Q: What does PBE give for CaBaZr₂O₆ (space group #99)?
A: The volume is 15 Å³/atom.

Q: What does r²SCAN give for SnPb₂SiGe₄ (space group #38) (under biaxial strain of +0.75% in the (010) plane)?
A: The energy relative to the unstrained cell is 1.008 meV/atom and the mean in-plane stress, positive in tension is 0.784 GPa.

Task: estimate the PBEsol result for CdZn3Te4 (space group Pm).
Answer: energy of formation -0.4 eV/atom

Q: What does PBEsol+SOC give for a sheet of BaBi₂Te₄?
A: The ionization energy is 5.5 eV.

Q: What does PBEsol give for Fe₂Pt₃Ni₃ (space group #99) (-1% [001] uniaxial strain) (remark: doubtful)?
A: The mean transverse strain is 0.306 %.

Q: What does PBEsol give for ordered Mg₀.₅Cd₀.₅Te (space group #115) (-1.6% [001] uniaxial strain) (remark: doubtful: the differences between the cells may be largely numerical noise or rounding; without LO-TO splitting)?
A: The top optical phonon is 266 cm-1.

Task: estimate the MACE-MPA-0 (machine-learned potential) result for Ni₃Cu₃Sn₂ (space group #6) (-3% [100] uniaxial strain).
Answer: energy relative to the unstrained cell 3.799 meV/atom and uniaxial stress, positive in tension -2.789 GPa

Q: What does revPBE+D3(BJ) give for a sheet of CaCl₂ (under an in-plane biaxial strain of +2.4%)?
A: The electron affinity is 2.1 eV.

Task: estimate the PBEsol result for orthorhombic NaH₂N (+1.5% [001] uniaxial strain).
Answer: longest distance from N to its first shell of neighbours 1.035 Å

Task: estimate the PET-MAD-S 1.6 (machine-learned potential) result for HfReS₂Te₂ (space group #44) (under biaxial strain of +2% in the (001) plane).
Answer: energy relative to the unstrained cell 4.827 meV/atom and mean in-plane stress, positive in tension 1.520 GPa

Task: estimate the PBE result for CaYAl8 (space group Cmmm) (+1.2% uniaxial strain along [010]).
Answer: density of states within about 0.2 eV of the Fermi level 0.515 states/eV per atom, energy relative to the unstrained cell 0.434 meV/atom and uniaxial stress, positive in tension 0.748 GPa

Task: estimate the PBE result for a sheet of Mo₂ReS₅Se (under an in-plane biaxial strain of +1.6%) (remark: doubtful).
Answer: density of states within about 0.2 eV of the Fermi level 0.327 states/eV per atom

Q: What does PBEsol give for Hf₄Al₂CN (space group #164)?
A: The density of states within about 0.2 eV of the Fermi level is 0.350 states/eV per atom.

Task: estimate the PBE result for MoCrNi₂ (space group #123) (under biaxial strain of -1.2% in the (001) plane) (remark: doubtful: the k-mesh, or the interpolation on it, may be too coarse).
Answer: density of states within about 0.2 eV of the Fermi level 1.169 states/eV per atom

Task: estimate the MACE-MPA-0 (machine-learned potential) result for Zr3Ta3Mo2Si4 (space group Amm2).
Answer: energy of formation -0.6 eV/atom

Task: estimate the PBE result for Cd₃ZnS₂Se₂ (space group #6) (-1.5% [010] uniaxial strain).
Answer: mean electron mass 0.09 m_e

Task: estimate the HSE06@PBE result for Rb₄PtPdF₁₂ (space group #166).
Answer: calculated smallest direct gap 3.752 eV

Q: What does PW91 give for La₂FeTiS₆ (space group #225) (remark: doubtful: it includes the strain energy of another functional's geometry)?
A: The energy of formation is -1.4 eV/atom.

Q: What does PBEsol give for ScSb₅O₁₂ (space group #166)?
A: The hole mass (harmonic mean over directions) is 1.311 m_e.

Q: What does vdW-DF-C09 give for MnFeCoPd (space group P4mm)?
A: The density of states within about 0.2 eV of the Fermi level is 1.161 states/eV per atom, the mean Fermi velocity is 2.109 10⁵ m/s, the spin polarisation near the Fermi level is 39.02 % and the largest spin moment on one atom is 2.736 μB.

Q: What does PBEsol give for KFeSe₂ (space group #15)?
A: The largest spin moment on one atom is 2.693 μB.
Measurements on KFeSe2 (C2/c) find an ordered moment of 3 μB (for Fe, moment perpendicular to chain).

Task: estimate the r2SCAN+rVV10 result for L12 TaCo₃ (space group #221) (under biaxial strain of +3% in the (111) plane).
Answer: density of states within about 0.2 eV of the Fermi level 0.758 states/eV per atom and mean Fermi velocity 2.806 10⁵ m/s

Task: estimate the r²SCAN result for BaCuF4 (space group Cmc21) (remark: doubtful: this method may have relaxed the cell to another structure than the given one).
Answer: volume 14 Å³/atom
As measured, BaCuF4 (Cmc21) has a volume of 14.46 Å³/atom (diffraction).

Q: What does LDA give for InGaAl2O6 (space group R3) (-3.6% biaxial strain in the (10-10) plane, other dimensions held) (remark: doubtful)?
A: The hole mass (harmonic mean over directions) is 1.615 m_e.

Q: What does revPBE give for spinel CoGa₂O₄ (-1% [110] uniaxial strain)?
A: The net moment is 0.0 μB/atom.

Task: estimate the revPBE+D3(BJ) result for Ag (space group #225) (-1% [001] uniaxial strain).
Answer: volume 17 Å³/atom
Measurements on unstrained Ag (Fm-3m) find a volume of 16.87 Å³/atom (diffraction).

Q: What does PBE give for a sheet of ScAsSe₂Te (remark: doubtful: differences from other cells or methods may come from unequal k-meshes, smearings or other settings)?
A: The lowest optical phonon at the zone centre (negative if imaginary) is 49.73 cm⁻¹.

Q: What does PBE give for Sc2InAl2N5 (space group C2/m)?
A: The mean electron mass is 0.55 m_e.

Task: estimate the LDA result for MoSn₂ (space group #180) (fixed MoPb₂ cell).
Answer: elastic constant C44 55.78 GPa, Poisson's ratio (Hill average) 0.235, longitudinal speed of sound in a polycrystal 4.015 km/s, transverse speed of sound in a polycrystal 2.362 km/s and elastic Debye temperature 282.4 K

Task: estimate the PBEsol+D3(BJ)-ATM result for Mg₂TlCd (space group #216).
Answer: density of states within about 0.2 eV of the Fermi level 0.442 states/eV per atom

Task: estimate the PET-OMat-S (machine-learned potential) result for ZrTi₂VO₈ (space group #35) (remark: without LO-TO splitting).
Answer: top optical phonon 763 cm-1

Task: estimate the PBE result for V₁₁CoB₈ (space group #10).
Answer: volume 10 Å³/atom